Simulation summary

C₂Li₃Sn (space group Imm2) was studied in PBEsol, where its calculated band gap equals 0.25 eV. Within HSE06@PBE, AlGaInP₃ (space group Cm) (P = 2 GPa) is found to have a calculated band gap of 2.21 eV. Within PBE, Cd3GeS4 (space group R3m) is found to have a calculated band gap of 0.00 eV. Ca2TiTeO6 (space group C2/m) was studied in PBE, where its calculated band gap equals 1.04 eV. Within HSE06@PBE, Sn3SiO8 (space group Cmmm) (+2% uniaxial strain along [001]) is found to have a calculated band gap of 2.59 eV. Within rVV10, Pb2SiN2Cl2 (space group C2/m) (at 4 GPa) is found to have a calculated band gap of 2.20 eV. Measurements on Si3N4 (amorphous) at ambient pressure find a band gap of 5.0 eV (stoichiometric). Within HSE06@PBE, beta-trisilicon tetranitride (P = 6 GPa) is found to have a calculated band gap of 5.87 eV. Experimentally, unstrained NaF (Fm-3m) has a band gap of 11.5 eV. Within PBE0@PBE, rock-salt NaF (space group Fm-3m) (+1% biaxial strain in the (111) plane) is found to have a calculated band gap of 8.92 eV. goethite (FeHO₂) (space group Pnma) (biaxially strained by +1% in the (010) plane) was studied in PBEsol+U, where its calculated band gap equals 1.89 eV. Ba₃O₉SnTi₂ (space group Pmm2) (+4.5% uniaxial deformation along [010]) was studied in PBEsol, where its calculated band gap equals 2.11 eV. Within HSE06@PBE, ordered Cd₀.₇₅Zn₀.₂₅S (space group P-43m) (biaxially strained by -0.5% in the (001) plane) is found to have a calculated band gap of 2.32 eV. Sb₄Sn₃ (space group P6₃/m) (P = 3 GPa) was studied in PBE, where its calculated band gap equals 0.00 eV. Within PBEsol, ordered Sn₁.₅Ge₀.₅C (space group P6₃mc) (biaxially strained by -1.5% in the (0001) plane) is found to have a calculated band gap of 0.00 eV. AgGe₂La₂Pt (space group P-6m2) was studied in PBEsol, where its calculated band gap equals 0.00 eV. ordered HgS₀.₅Se₀.₅ (space group P3m1) was studied in r2SCAN, where its calculated band gap equals 0.00 eV. A sheet of Sb3GaSe4Te2 (+1% biaxial strain in its plane) was studied in PW91, where its calculated band gap equals 0.43 eV.